[LDA] cubic Si3N4, +0.75% (001) biaxial strain: calculated lowest direct bandgap = 3.113 eV; vs lab value: unstrained Si3N4 (c (cubic), Fd-3m): band gap 4.8 eV
[PBE] cesium mercury cadmium telluride Cs4HgCdTe2 in R-3m, -2% (0001) biaxial strain: calculated lowest direct bandgap = 1.788 eV
[LDA] SiO2 in Ama2, +1% biaxial strain in the (100) plane: calculated lowest direct bandgap = 6.433 eV; vs lab value: unstrained SiO2 (P42/mnm): optical gap 8.75 eV (single crystal, 290 K, optical absorption threshold)
[HSE06@PBE] Al2B2N3As in P-6m2: calculated lowest direct bandgap = 0.933 eV
[HSE06] ZrSi5C6 in P3m1, lattice fixed to that of TiSi5C6: calculated lowest direct bandgap = 1.257 eV
[HSE06@PBE] AlGaPAs in Pmc2_1: calculated lowest direct bandgap = 2.014 eV
[PBEsol] gallium aluminum antimonide Ga2AlSb3 in P3m1: calculated lowest direct bandgap = 0.300 eV
[rev-vdW-DF2] Hf2TiS3Se3 in Cm, +1.5% biaxial (001) strain at constant perpendicular cell length: calculated lowest direct bandgap = 0.264 eV
[HSE03] SbFeO2F2 in C2/c, at 8 GPa: calculated lowest direct bandgap = 2.121 eV, largest on-site spin moment = 4.261 μB
[WC] cesium tin iodide Cs2SnI6 in Fm-3m: calculated lowest direct bandgap = 0.200 eV
[HSEsol] lead zirconium titanium oxide Pb3ZrTi2O9 in Cmm2, [010], [100] shear strain component = +6.75%: calculated lowest direct bandgap = 3.915 eV
[GW (G₀W₀@PBEsol)] cubic LaAlO3 in Pm-3m, +1.5% (110) biaxial strain: calculated lowest direct bandgap = 4.869 eV; vs lab value: unstrained LaAlO3 (perovskite, R-3c): band gap 5.6 eV